Computed values

formula, space group, case, observed, method, remark, result
WMoO6, -, "atomically thin sheet, +2% biaxial strain in its plane", -, rVV10, -, calculated band gap 1.62 eV
h-boron nitride, P63/mmc, -4.5% biaxial strain in the (0001) plane, unstrained BN (P63/mmc): volume 9.04 Å³/atom (diffraction), GFN1-xTB (tight binding), -, cell volume per atom 8.5 Å3/atom
In6SbBi, P-6m2, -, -, DFT-PBE, doubtful, electronic density of states near the Fermi level (within about 0.2 eV) 0.558 states/eV per atom
Si3C2Ge, P3m1, at 6 GPa, -, rev-vdW-DF2, -, cell volume per atom 13.0 Å3/atom